At the PET-MAD-S 1.6 (machine-learned potential) level, Al<sub>2</sub>Si<sub>2</sub>SbP (No. 7) (periodic 2/2 multilayer) shows an elastic-constant Debye temperature T<sub>D</sub> of 421.5 K. At the DFT-r2SCAN level, germanium disulfide (No. 137) shows an E<sub>onset</sub> (α = 10 μm⁻¹) of 3.751 eV, a reflectivity at 589 nm of 21.42 %, a real refractive index (589 nm) of 2.721, an extinction coefficient κ (λ = 589 nm) of 0.068, a real refractive index (193 nm) of 2.265 and an extinction coefficient κ (λ = 193 nm) of 1.956. When GeS2 (amorphous) is measured, the refractive index is 2.2 (at 589 nm). According to DFT-r2SCAN, Cs<sub>2</sub>NiRhS<sub>4</sub> (No. 13) (periodic 2/2 multilayer) has a N(E) within ~0.4 eV of E<sub>F</sub> of 0.281 states/eV per atom, a spin polarisation near the Fermi level of 91.48 % and a maximum site-projected spin moment of 0.951 Bohr magnetons. According to DFT-r2SCAN, HfZrSi<sub>2</sub>Se<sub>8</sub> (No. 82) has a unit-cell edge length a of 6.169 Å, a lattice parameter c of 13.95 Å, a calculated density of 5.991 g cm⁻³, an average nearest-neighbor distance of 2.382 Å and an average bond length from Si to its 4 closest atoms of 2.315 Å. According to DFT-PBEsol, InB<sub>2</sub> (No. 191) has an elastic tensor component C<sub>33</sub> of 113.9 GPa, an elastic tensor component C<sub>44</sub> of 28.15 GPa, a ν<sub>VRH</sub> of 0.290, a v<sub>L</sub> (polycrystal) of 5.602 km s⁻¹, a polycrystalline transverse sound velocity of 3.049 km s⁻¹ and an elastic-constant Debye temperature T<sub>D</sub> of 448.3 K. According to MACE-MPA-0 (machine-learned potential), Co<sub>2</sub>ZrGe<sub>2</sub> (No. 139) has a formation energy from the elements of -0.49 eV/atom. At the r2SCAN+rVV10 level, Co<sub>2</sub>CuAl<sub>2</sub> (No. 107) (remark: doubtful: it includes the strain energy of another functional's geometry) shows a formation energy from the elements of -0.29 eV/atom. According to MACE-MPA-0 (machine-learned potential), TaPd<sub>3</sub> (No. 59) has a B<sub>0</sub> of 200 GPa. At the optB88-vdW level, Li4SiGeTe6 (Pmm2) (2 + 2 superlattice) (remark: doubtful: the gap is so narrow that the bands may be crossed or inverted) shows a calculated band gap of 0.03 eV. According to TPSS, CoCuPtAl2 (Pmm2) (1 + 1 superlattice) has a calculated band gap of 0.00 eV. According to DFT-r2SCAN, PdCd<sub>4</sub>Au<sub>2</sub> (No. 115) has an atomic volume of 20.0 Å³/atom. At the DFT-HSE06 level, RhPt<sub>2</sub>AlGa (No. 65) (periodic 1/1 multilayer) (remark: doubtful: it includes the strain energy of another functional's geometry) shows a formation energy from the elements of -0.91 eV/atom. According to BEEF-vdW, MnCr (No. 221) (periodic 1/1 multilayer) has an atomic volume of 11.3 Å³/atom. At the r2SCAN-L level, monoclinic GaAlRe<sub>2</sub>Si<sub>2</sub> (P2<sub>1</sub>/m, #11) (2 + 2 superlattice) (remark: doubtful) shows a conduction-band effective mass of 0.55 mₑ. At the HSE12s level, InAl2NAs2 (P3m1) shows a calculated band gap of 0.00 eV. According to DFT-PBEsol, ZrTiMn4 (F-43m) has an atomic volume of 13.1 Å³/atom. At the DFT-PBEsol level, Pd<sub>3</sub>Pt<sub>3</sub>Cu<sub>4</sub> (No. 13) (periodic 2/2 multilayer) shows a N(E) within ~0.4 eV of E<sub>F</sub> of 0.839 states/eV per atom, a G<sub>VRH</sub> of 73.79 GPa, a Young's modulus (Voigt–Reuss–Hill average) of 198.6 GPa, a ν<sub>VRH</sub> of 0.345, a v<sub>L</sub> (polycrystal) of 4.695 km s⁻¹ and a polycrystalline transverse sound velocity of 2.281 km s⁻¹. According to MS2, ordered Pd<sub>2</sub>Ge<sub>0.5</sub>Si<sub>0.5</sub> (No. 123) (remark: doubtful: it includes the strain energy of another functional's geometry) has a formation energy from the elements of -0.51 eV/atom. At the DFT-PBEsol level, rock-salt CdS (Fm-3m) shows an atomic volume of 19.7 Å³/atom. As measured, CdS (F-43m) has a volume of 24.81 Å³/atom (diffraction). According to DFT (LDA), MnPtSe4 (C2/m) has a maximum site-projected spin moment of 2.403 Bohr magnetons. According to r2SCAN+rVV10, HfZrNi2Au2Al2 (P3m1) (1 + 1 superlattice) has a N(E) within ~0.4 eV of E<sub>F</sub> of 0.436 states/eV per atom. According to WC, Cd<sub>2</sub>Ti<sub>4</sub>SiC (No. 10) (periodic 1/1 multilayer) (remark: doubtful: it includes the strain energy of another functional's geometry) has a formation energy from the elements of -0.34 eV/atom. According to DFT-PBEsol, Ru<sub>2</sub>NiPt<sub>8</sub>Au (No. 25) (periodic 1/1 multilayer) has a formation energy from the elements of 0.09 eV/atom. According to DFT-PBEsol, TiVB<sub>2</sub> (No. 26) (periodic 1/1 multilayer) has a calculated band gap of 0.00 eV. At the DFT-PBEsol level, aluminum monoselenide (No. 139) shows a formation energy from the elements of -0.57 eV/atom. At the rVV10 level, MgZrNi<sub>4</sub> (No. 216) shows a B<sub>0</sub> of 151 GPa. At the MEAM (force field) level, FeCo<sub>2</sub>Ni<sub>2</sub> (No. 85) (periodic 2/2 multilayer) shows an atomic volume of 11.2 Å³/atom. At the PBEsol+DMFT level, La<sub>2</sub>Ir<sub>3</sub>NiAs<sub>2</sub>P<sub>2</sub> (No. 3) (periodic 2/2 multilayer) shows a largest paramagnetic-state d-shell local moment at long times of 0.138 Bohr magnetons, a highest instantaneous on-site magnetic moment of the d electrons of 1.010 Bohr magnetons and a mass enhancement factor of 1.114. At the DFT-r2SCAN level, Nb<sub>2</sub>NiRu (No. 51) (periodic 4/4 multilayer) shows an atomic volume of 14.9 Å³/atom. According to DFT-PBEsol, Fe<sub>2</sub>ZnSi (No. 123) has a N(E) within ~0.4 eV of E<sub>F</sub> of 0.961 states/eV per atom, a spin polarisation near the Fermi level of -49.65 % and a maximum site-projected spin moment of 0.711 Bohr magnetons. At the WC+SOC level, tetragonal As<sub>2</sub>LaO<sub>2</sub>YZn<sub>2</sub> (P4mm, #99) (1 + 1 superlattice) shows a conduction-band effective mass of 0.24 mₑ. According to DFT-HSE06, BaSr2TeSe2 (Cc) has a calculated band gap of 2.70 eV.